Simulation summary

crystal & space group & system & functional & remark & result & expt. \\
\hline
monoclinic NbTaAs4 & No. 8 & uniaxially strained by -3% along [001] & GAM & - & energy relative to the unstrained cell 12.16 meV/atom; uniaxial stress, positive in tension -6.983 GPa & - \\
Al2PSb & Pmc21 & - & DFT-LDA & doubtful: it includes the strain energy of another functional's geometry & formation energy -0.33 eV per atom & - \\
rhombohedral Al2In3P2Sb3 & No. 160 & - & DFT (PBEsol) & - & lowest optical phonon at the zone centre (negative if imaginary) 26.80 cm⁻¹ & - \\
SrCu2Te2 & I4/mmm & -1.2% uniaxial strain along [100] & rev-vdW-DF2 & without LO-TO splitting & highest zone-center phonon 144 cm⁻¹ & - \\
tetragonal ZnRh3Ag2 & No. 123 & - & HSE06 hybrid DFT & doubtful & lowest optical phonon at the zone centre (negative if imaginary) 64.09 cm⁻¹ & - \\
YHBr2 & P63/mmc & +1.2% biaxial strain in the (0001) plane & HSE06+D3 & - & volume 23.0 Å³ per atom & - \\
trigonal Au2Pt2Mo & No. 164 & uniaxially strained by -1% along [1-100] & r2SCAN meta-GGA & - & volume 16.2 Å³ per atom & - \\
monoclinic Sn3Se4 & No. 12 & - & DFT (PBEsol) & - & formation energy -0.38 eV per atom & - \\
rhombohedral NdCsO2 & No. 166 & under 2 GPa & r2SCAN meta-GGA & without LO-TO splitting & highest zone-center phonon 443 cm⁻¹ & - \\
monoclinic CdAu2SiSe2Te2 & No. 5 & - & PET-OMAD-S+D3(BJ) (machine-learned potential) & - & formation energy -0.04 eV per atom & - \\
orthorhombic RuYGeSi2 & No. 42 & - & rev-vdW-DF2 & - & density of states within about 0.4 eV of the Fermi level 0.359 states/eV per atom & - \\
rhombohedral AlGaB2N4 & No. 160 & (0001) biaxial strain, ε = -1% & HSE06 hybrid DFT & - & computed band gap 3.89 eV & - \\
TiRhAs & F-43m & - & DFT-LDA & - & lowest optical phonon at the zone centre (negative if imaginary) 224.4 cm⁻¹ & - \\
rhombohedral Sn3GeSi & No. 160 & [1-100], [0001] shear strain component = +3.6% & HISS & - & computed band gap 0.26 eV & - \\
ZrO2 & Pca21 & +1% biaxial strain in the (010) plane, other dimensions held & DFT (PBEsol) & - & static dielectric constant 28.1 & ZrO2 (phase not stated): static permittivity 25 (gate dielectric) \\
SrLaLiSSe2 & Cmcm & - & PET-OMAD-S (machine-learned potential) & without LO-TO splitting & highest zone-center phonon 394 cm⁻¹ & - \\
orthorhombic MoTi3 & No. 71 & - & HSE06 hybrid DFT & without LO-TO splitting & highest zone-center phonon 264 cm⁻¹ & - \\
monoclinic SrLiNaBr4 & No. 8 & - & HSE06 hybrid DFT & - & lowest optical phonon at the zone centre (negative if imaginary) 35.63 cm⁻¹ & - \\
tetragonal Ru2Mo & No. 139 & - & PET-OMat-S (machine-learned potential) & - & formation energy 0.10 eV per atom & - \\
orthorhombic SiSSe & No. 24 & - & M06-2X & - & computed smallest direct gap 5.917 eV & - \\
InGaPSb & P3m1 & - & SevenNet-l3i5 (machine-learned potential) & - & volume 28.1 Å³ per atom & - \\
tetragonal InCuPt2 & No. 123 & - & r2SCAN meta-GGA & - & density 15.31 g/cm³; mean distance to the nearest neighbour 2.766 Å; lattice constant a 4.040 Å; lattice constant c 3.779 Å; mean distance from the Cu site to its 12 nearest neighbours 2.796 Å & - \\
tetragonal NiFe2Nb & No. 123 & under 2.5 GPa & DFT (PBEsol) & - & lowest optical phonon at the zone centre (negative if imaginary) 183.9 cm⁻¹ & - \\
hexagonal Sc2CS & No. 194 & - & r2SCAN meta-GGA & - & volume 15.3 Å³ per atom & - \\
tetragonal Ga4N2PAs & No. 111 & - & PET-MAD-S 1.6 (machine-learned potential) & - & volume 16.0 Å³ per atom & - \\
cubic potassium hexafluorotantalate & No. 225 & - & PBEsol+D3(BJ)-ATM & doubtful & electron effective mass 6.95 electron masses & - \\
orthorhombic GaSc3N4 & No. 47 & - & r2SCAN meta-GGA & - & volume 11.0 Å³ per atom & - \\
hexagonal Ta4C2PS & No. 187 & - & optB88-vdW & - & density of states within about 0.2 eV of the Fermi level 0.367 states/eV per atom & - \\
orthorhombic Al3Mo & No. 69 & - & r2SCAN meta-GGA & - & volume 14.9 Å³ per atom & Al3Mo (Cm): volume 15.11 Å³/atom (diffraction) \\
Sr2Au2PAs & P-6m2 & - & vdW-DF-C09 & - & computed band gap 0.00 eV & - \\
TiOs2Ge & Fm-3m & - & PET-MAD-S 1.6 (machine-learned potential) & - & volume 14.1 Å³ per atom & - \\
cubic RuW3 & No. 223 & - & DFT (PBEsol) & without LO-TO splitting & highest zone-center phonon 262 cm⁻¹ & - \\